DFT results

At the r2SCAN level, ErHf2Os3 (P4/mmm) shows a volume of 17.6 Å³ per atom. According to r2SCAN, ZrTa3Re4 (P4/mmm) has a volume of 16.6 Å³ per atom. At the r2SCAN level, HfTi2Ta3 (P3m1) shows a volume of 18.6 Å³ per atom. According to r2SCAN, PbSn3O8 (P2/m) has a volume of 12.6 Å³ per atom. According to r2SCAN, Mg2TiIr2 (P-3m1) has a volume of 17.6 Å³ per atom. According to r2SCAN, Y2Ti2Cu2O (I4/mmm) has a volume of 17.1 Å³ per atom. At the r2SCAN level, In3ClF2 (P213) shows a volume of 24.4 Å³ per atom. At the r2SCAN level, Y2Pa3C7 (I4/mmm) shows a volume of 15.5 Å³ per atom. At the r2SCAN level, Sr2NF (I41/amd) shows a volume of 18.9 Å³ per atom. According to r2SCAN, KC9 (P-62m) has a volume of 12.9 Å³ per atom. At the r2SCAN level, SrBeSiO4 (P4122) shows a volume of 11.5 Å³ per atom. According to r2SCAN, Nb7C3 (P63) has a volume of 14.7 Å³ per atom. According to r2SCAN, Ti4Re2Co3Be (P4/mmm) has a volume of 13.3 Å³ per atom. According to r2SCAN, BeGa2SnP4 (I-4) has a volume of 20.1 Å³ per atom. At the r2SCAN level, V5B6 (Amm2) shows a volume of 8.6 Å³ per atom. According to r2SCAN, V2ReCo (P42/mmc) has a volume of 12.9 Å³ per atom. According to r2SCAN, Ti4Fe2O (Fd-3m) has a volume of 12.9 Å³ per atom. Experiment gives it a volume of 12.82 Å³/atom (diffraction). According to r2SCAN, Hf2OsZn (P4/mmm) has a volume of 17.3 Å³ per atom. At the r2SCAN level, Ti3W2B4 (Immm) shows a volume of 11.0 Å³ per atom. According to r2SCAN, NiAs-type zirconium monotelluride (P63/mmc) has a volume of 24.1 Å³ per atom. When it is measured, the volume is 22.49 Å³/atom (diffraction). At the PBEsol level, ordered IrGa0.5Al0.5 (P4/mmm) shows a volume of 13.6 Å³ per atom. At the r2SCAN level, Sc5Zr4N10 (C2/m) shows a volume of 12.2 Å³ per atom. According to PBE0, NaMgZnAlS4 (I-4) has a volume of 22.0 Å³ per atom. According to r2SCAN, Ti4Ga2N (P4/mmm) has a volume of 14.2 Å³ per atom.